First-principles data

Compound; Symmetry; Case; Theory; Calculated direct band gap [eV]; measured
Li8HfO6; R-3; at 12 GPa; PBE; 6.058; -
Al2As3Ga; No. 119; -2% equibiaxial strain in (001); LDA; 0.993; -
ordered PbS0.5Se0.5; No. 129; -; GW (G0W0@PBE); 0.566; PbS0.5Se0.5 (alloy, Fm-3m): band gap 0.33 eV (300 K)
ordered In0.5Al0.5Sb; No. 122; -; GLLB-SC; 1.299; -